InO (indium(II) oxide) (P4₁2₁2) | HSE06 | calculated minimum direct energy gap 3.658 eV | median of the optical transition energies 6.423 eV
In₂O₃ (diindium trioxide) (Cmc2₁) | HSEsol | calculated minimum direct energy gap 2.634 eV; vs experiment: In2O3 (Ia-3): band gap 2.7 eV
CsKCu2C4 (P4/mmm), +0.5% biaxial strain in the (001) plane | HSE06 | calculated minimum direct energy gap 3.117 eV
RbMgBiCl6 (P312) | r2SCAN | calculated minimum direct energy gap 4.530 eV
Mo₃S₅Se (P3m1) | HSE06+D3(BJ) | calculated minimum direct energy gap 1.655 eV
Hg₂Pb₄SeTe₅ (P3m1) | PBEsol (remark: doubtful: the gap is so narrow that the bands may be crossed or inverted) | calculated minimum direct energy gap 0.235 eV
MgCd₂HgS₄ (I-42m), +0.8% [100] uniaxial strain | vdW-DF3-opt2 | calculated minimum direct energy gap 1.037 eV
GeSnO₃ (Pm-3m) | HSE06 | calculated minimum direct energy gap 3.533 eV | median of the optical transition energies 6.165 eV
Sr₂SnO₄ (distrontium stannate) (P4₂/ncm), biaxially strained by +2.4% in the (001) plane | LC-ωPBE | calculated minimum direct energy gap 9.838 eV; vs experiment: unstrained Sr2SnO4 (Cmce): optical gap 4.6 eV (roughly, at an unstated temperature, by optical absorption)
LaAlSiO₅ (C2/c) | HSE06 | calculated minimum direct energy gap 6.867 eV | median of the optical transition energies 13.43 eV
N₂O (dinitrogen oxide) (Pnma), at p = 4 GPa | rev-vdW-DF2 | calculated minimum direct energy gap 5.485 eV
GeBr4 (I-42m) | r2SCAN+D3(BJ)-ATM | calculated minimum direct energy gap 3.453 eV
S (P21/c), -3.6% biaxial strain in the (100) plane, other dimensions held | HSE03 | calculated minimum direct energy gap 3.017 eV
Cs6OSe2 (P-3m1), at 1 GPa | LDA | calculated minimum direct energy gap 2.362 eV
C₄H₅BrN₂O (P-1), biaxially strained by -3% in the (001) plane | HSE06+D3 | calculated minimum direct energy gap 5.172 eV
tetragonal BIT | GW (G₀W₀@PBEsol) | calculated minimum direct energy gap 3.003 eV